Q: What does PBE+D3 give for double perovskite Cs2AgInBr6 (Fm-3m) (remark: doubtful: the gap is so narrow that the bands may be inverted)?
A: The hole eff. mass (directional harmonic avg.) is 0.513 mₑ.

Q: What does SevenNet-l3i5 (machine-learned potential) give for VFeCoGe (F-43m)?
A: The formation enthalpy is -0.26 eV per atom.

Task: estimate the GFN1-xTB (tight binding) result for B2NAs (Pm) (+3% shear strain between [001] and [010]).
Answer: near-Fermi-level density of states (DOS, window half-width ≈ 0.4 eV) 0.181 states/eV per atom, E_strain 3.505 meV per atom and σ_shear 3.781 GPa

Q: What does r²SCAN give for AgBSi (P63/mmc) (at 2.5 GPa)?
A: The near-Fermi-level density of states (DOS, window half-width ≈ 0.2 eV) is 0.139 states/eV per atom.

Q: What does SevenNet-0 (machine-learned potential) give for Sr2TiRuO6 (I4/m) (ε = +3% along [001], all other strain components zero)?
A: The E_strain is 8.173 meV per atom and the uniaxial stress (tension positive) is 6.742 GPa.

Task: estimate the GGA-PBEsol result for AgAuCu3Al5 (Cm) ((100) biaxial strain, ε = -3%).
Answer: calculated band gap Eg 0.00 eV

Task: estimate the DFT-LDA result for CsPbFBr2 (P4/mmm).
Answer: hole eff. mass (directional harmonic avg.) 0.158 mₑ

Task: estimate the MACE-MPA-0 (machine-learned potential) result for PbHgZnS3 (P3m1).
Answer: wavenumber of the lowest-lying optical phonon at the Brillouin zone centre (negative if imaginary) 17.44 cm^-1

Task: estimate the PBE+D3(BJ) result for HfVPtTe6 (P3m1) (+1.5% biaxial strain in the (0001) plane).
Answer: net spin moment 0.17 μB/atom

Task: estimate the GGA-PBE result for YHF (F-43m).
Answer: wavenumber of the lowest-lying optical phonon at the Brillouin zone centre (negative if imaginary) 283.3 cm^-1

Q: What does MACE-MPA-0 (machine-learned potential) give for V2O5 (I4/mmm)?
A: The volume is 16.0 Å³/atom.
Measurements on V2O5 (Pmmn) find a volume of 12.80 Å³/atom (292 K, diffraction).

Task: estimate the revPBE result for WAg (Cmmm) (at 5 GPa).
Answer: near-Fermi-level density of states (DOS, window half-width ≈ 0.2 eV) 0.631 states/eV per atom and mean carrier speed at the Fermi energy 5.839 10⁵ m/s

Task: estimate the GGA-PBEsol result for Ti2TaNbW4 (P2/m) (+0.75% [100] uniaxial strain).
Answer: volume 16.1 Å³/atom

Task: estimate the GLLB-SC result for HfZrGe2O8 (P2) (+1% biaxial strain in the (100) plane, other dimensions held).
Answer: calculated band gap Eg 6.13 eV

Task: estimate the GW (G₀W₀@PBE) result for ZrGeO4 (Cmmm).
Answer: calculated band gap Eg 2.82 eV

Q: What does GGA-PBEsol give for LiFeS2 (C2/m) (remark: not the ground state)?
A: The maximum atom-resolved spin moment is 0.986 Bohr magnetons.